According to r2SCAN+rVV10, the (103) facet of ThTaGe2 (space group Pnma) has a surface energy of 1.60 J/m2.

According to PBEsol, at the ground state's structure, Cs3Sr2F7 (space group I4/mmm) has an estimated depth of Ce³⁺'s 5d level below the conduction band of 0.30 eV.

At the DFT-r2SCAN level, the (121) facet of La2Pd3Cd (space group Pmc21) shows a surface energy of 1.02 J/m2.

According to r2SCAN+rVV10, Na2BaTa2O7 (space group I4/mmm) has a density of 6.72 g/cm³, an energy above competing phases of 36 meV/atom and a cohesive energy of 6.38 eV/atom.

At the r2SCAN+rVV10 level, YCoC (space group P42/mmc) shows a density of 5.84 g/cm³, an energy above competing phases of -36 meV/atom, a cohesive energy of 6.06 eV/atom and a states at Fermi level of 0.24 per eV per atom.

According to r2SCAN+rVV10, YGa3N4 (space group Cm) has a magnetic moment of 0.00 μB/atom.

According to DFT-HSE06, YIn(PO4)2 (space group I-4m2) has a computed least direct gap of 5.38 eV.

According to DFT-r2SCAN, a Co interstitial in strontium aluminate (space group P63) has a binding energy of one added Co atom of -4.14 eV, a volume that one added Co atom takes up of 2.2 Å³ and a change of the cell's net moment with one Co atom added of 1 μB.

According to DFT-r2SCAN, MgTa44B90 (space group C2/m) has a formation energy of -0.68 eV/atom.

According to r2SCAN+D4, AlHS (space group Pnnm) has a formation energy of -0.69 eV/atom.

According to r2SCAN+D4, tetradymite-type Sb2Te2Se has an exfoliation energy of 16.3 meV/Å².

According to r2SCAN+rVV10, CuHg2AlS4 (space group I-4) has a bulk modulus of 75 GPa.

According to an estimate of Ce³⁺'s light (PBEsol ΔSCF and a learned potential's force constants), barium orthosilicate (space group Pnma) has an estimated Stokes shift of Ce³⁺ of 0.50 eV and an estimated width of each of Ce³⁺'s two emission bands at 300 K of 291 meV.

At the r2SCAN+rVV10 level, orthorhombic lanthanum cuprate shows a volume of 13.4 Å³/atom. Experimentally, it has a volume of 13.58 Å³/atom (diffraction).

According to DFT-r2SCAN, hexaindium heptasulfide (space group P21/m) has an electronic permittivity by r2SCAN of 9.11.

According to DFT-r2SCAN, the (0001) facet of NaZr4Te8 (space group R-3m) has an adsorption energy of whole N2 in r2SCAN of -0.18 eV.